Simulation summary

RhAu3Cu4 (C2/m, monoclinic), (100) slab, t_film = 8.0 Å
functional: GGA-PBEsol
calculated energy gap: 0.00 eV

V2Al3 (P4/m, tetragonal), (110) slab, t_film = 8.5 Å
functional: HSE
calculated energy gap: 0.00 eV

Sc3BiSe4TeS (Cm, monoclinic)
functional: B3LYP
calculated energy gap: 2.33 eV

TiRu3Al2, film, in (010) orientation,, slab thickness ca. 13 Å, Miller indices {110} in the underlying cubic lattice, Ag substitution at the outermost Al positions
functional: HSE03
calculated energy gap: 0.00 eV

Lu2Hf4C3N3 (P2/m)
functional: HSE
calculated energy gap: 0.00 eV

WMoSSe3 (Pm, monoclinic)
functional: HSE06@PBE
calculated energy gap: 1.30 eV

Zr3TiV6Ir2 (R3m, rhombohedral)
functional: r2SCAN+SOC
calculated energy gap: 0.00 eV

Y4RhNi (C2/c, monoclinic), (110) slab, t_film = 12.4 Å
functional: GGA-PBEsol
calculated energy gap: 0.00 eV

tantalum disilicide (I4/mmm, tetragonal)
functional: SCAN+rVV10
calculated energy gap: 0.00 eV
experimental value: TaSi2 (P6422): band gap = 0 eV (a metal, no gap)

ZrIr2 (I41/amd), (001) surface, 12.3 Å film
functional: HSE
calculated energy gap: 0.00 eV
experimental value: bulk ZrIr2 (Fd-3m): band gap = 0 eV (a metal, no gap)

Mg2In7 (P-31m, trigonal), (10-10) slab, t_film = 10.3 Å
functional: HSE
calculated energy gap: 0.00 eV

PbCd2SeTe2 (Cm, monoclinic), (010) slab, t_film = 9.0 Å
functional: HSE
calculated energy gap: 2.03 eV

AuAl (I4/mcm, tetragonal), (110) slab, t_film = 12.3 Å
functional: GGA-PBEsol
calculated energy gap: 0.00 eV
experimental value: bulk AuAl (phase not stated): band gap = 0 eV (metallic, no gap)

CsHO (Pnma, orthorhombic), (100) slab, t_film = 4.4 Å
functional: HISS+SOC
calculated energy gap: 4.48 eV

CoNiAs (F-43m, cubic), (110) slab, t_film = 3.8 Å
functional: HSE03
calculated energy gap: 0.00 eV

HgZn2S3 (Imm2, orthorhombic)
functional: r²SCAN
calculated energy gap: 1.39 eV

SrMn2F6 (P-31m, trigonal), (10-11) slab, t_film = 3.5 Å
functional: HISS
calculated energy gap: 5.47 eV

La18Ir3CoNi2 (P-1, triclinic)
functional: r²SCAN
calculated energy gap: 0.00 eV

Mg3BN3 (P4/mmm), (110) surface, 8.7 Å film
functional: HISS
calculated energy gap: 2.11 eV

Y7Pt2Se2 (Imm2, orthorhombic), (010) slab, t_film = 7.5 Å
functional: HSE12
calculated energy gap: 0.00 eV

AlGaPAs (I-4m2, tetragonal)
functional: HSE
calculated energy gap: 0.00 eV

nickel selenide (R-3m, rhombohedral)
functional: HSE06+D3(BJ)
calculated energy gap: 0.00 eV

In2AlP3 (Cmc21, orthorhombic), (110) slab, t_film = 8.0 Å
functional: HSE12
calculated energy gap: 2.84 eV

TiNbAl3Pt3 (Pmm2, orthorhombic)
functional: HSE
calculated energy gap: 0.00 eV

Sc5HfZn6, film, in (010) orientation,, slab thickness ca. 14 Å, Miller indices {110} referred to the underlying cubic lattice
functional: HSE
calculated energy gap: 0.00 eV

PtPd4 (I4/m, tetragonal)
functional: HSE
calculated energy gap: 0.00 eV

TaNiSi (R-3m, rhombohedral), (10-11) slab, t_film = 6.6 Å
functional: HSE
calculated energy gap: 0.00 eV

Pt4GaSn (P4/mmm, tetragonal), (101) slab, t_film = 3.4 Å
functional: HSE
calculated energy gap: 0.00 eV

HgGeSe (P21/m, monoclinic), (010) slab, t_film = 7.9 Å
functional: GGA-PBEsol
calculated energy gap: 0.56 eV

CaCu2GeSe4 (I-42m), (100) surface, 9.1 Å film
functional: HSE
calculated energy gap: 1.79 eV

ordered MgSe0.5S0.5 (P4/mmm, tetragonal)
functional: HSE
calculated energy gap: 3.09 eV

Ti4Ir3 (P63/m, hexagonal), (0001) slab, t_film = 11.0 Å
functional: HSE
calculated energy gap: 0.00 eV